DFT results

When Dy3FeGaSe7 (P63) is measured, the volume is 23.07 Å³/atom (293 K, diffraction). When Dy3FeGaSe7 (dysprosium iron gallium selenide) [No. 173] is calculated with r²SCAN, the volume is 23.4 Å³/atom.

When Ta3Cr3C [Fd-3m] is calculated with r²SCAN, the volume is 13.4 Å³/atom.

When Fe2ZrF8 (iron zirconium fluoride) [No. 12] is calculated with r2SCAN+U, the volume is 13.3 Å³/atom.

When the Mg-Mo-Pt compound MgMoPt2 [No. 123] is calculated with r²SCAN, the volume is 15.3 Å³/atom.

We ran r²SCAN on K2LaCdF8 (potassium lanthanum cadmium fluoride) [No. 47] and found that its volume is 16.4 Å³/atom.

We ran r²SCAN on Ra2PbSbO6 [No. 225] and found that its volume is 16.0 Å³/atom.

We ran r2SCAN+rVV10 on C12H14CoN4O5Se2 [No. 2] and found that its volume is 10.6 Å³/atom.

We ran r²SCAN on ZnPd2PtO6 (zinc palladium platinum oxide) [No. 65] and found that its volume is 11.1 Å³/atom.

Experiment gives Lu3Mn3Ga2Si (P-62m) a volume of 18.78 Å³/atom (diffraction). We ran r²SCAN on Lu3Mn3Ga2Si (lutetium manganese gallium silicide) [No. 189] and found that its volume is 18.8 Å³/atom.

When AgB12H12 [No. 2] is calculated with r2SCAN+rVV10, the volume is 9.1 Å³/atom.

When the Ti-Sn-Bi compound TiSnBi [No. 70] is calculated with r²SCAN, the volume is 23.1 Å³/atom.

When AgMgMnCl6 (silver magnesium manganese chloride) [No. 163] is calculated with r2SCAN+U, the volume is 22.3 Å³/atom.

When Fe3OF5 [No. 31] is calculated with r2SCAN+U, the volume is 11.8 Å³/atom.

We ran r²SCAN on UNiP2 [I4/mmm] and found that its volume is 16.2 Å³/atom.

When NaHgRhF6 (sodium mercury rhodium fluoride) [No. 163] is calculated with r²SCAN, the volume is 13.8 Å³/atom.

We ran r²SCAN on La2Mg3Zn3Ge3 (lanthanum magnesium zinc germanide) [No. 189] and found that its volume is 20.7 Å³/atom.

When Rb3U2PuS6 (rubidium uranium plutonium sulfide) [No. 12] is calculated with r2SCAN+rVV10, the volume is 28.4 Å³/atom.

We ran r²SCAN on ZnMnSe2 (zinc manganese selenide) [No. 156] and found that its volume is 23.9 Å³/atom.

When TlPdI2Br6 [P1] is calculated with r2SCAN+rVV10, the volume is 35.9 Å³/atom.

We ran r²SCAN on the Ti-Ta-Ni compound Ti3TaNi12 [No. 123] and found that its volume is 11.6 Å³/atom.

We ran r²SCAN on Y6TcO12 [R-3] and found that its volume is 13.4 Å³/atom.

When NiRu5Al6 [Immm] is calculated with r²SCAN, the volume is 13.0 Å³/atom.

We ran r²SCAN on the Fe-Co compound FeCo3 [No. 12] and found that its volume is 11.2 Å³/atom.

We ran r²SCAN on the Pt-Cu-Ga compound PtCu5Ga2 [No. 55] and found that its volume is 12.7 Å³/atom.

When LaAcS4 (lanthanum actinium sulfide) [No. 8] is calculated with r2SCAN+rVV10, the volume is 26.9 Å³/atom.

When La2Fe17C2 (lanthanum iron carbide) [No. 12] is calculated with r²SCAN, the volume is 13.4 Å³/atom.

We ran r²SCAN on NiAl6Ge2 (nickel aluminum germanide) [No. 189] and found that its volume is 15.9 Å³/atom.

We ran r²SCAN on KCu4Sb2 [R-3m] and found that its volume is 20.6 Å³/atom.

We ran r²SCAN on Cu12Ge3Si [No. 123] and found that its volume is 12.2 Å³/atom.

When the La-Cu-Zn compound LaCuZn2 [No. 216] is calculated with r²SCAN, the volume is 19.3 Å³/atom.

When the Ba-Pd-Sn compound BaPd4Sn2 [No. 140] is calculated with r²SCAN, the volume is 20.9 Å³/atom.

When LaPdBr (lanthanum palladium bromide) [No. 164] is calculated with r2SCAN+rVV10, the volume is 29.2 Å³/atom.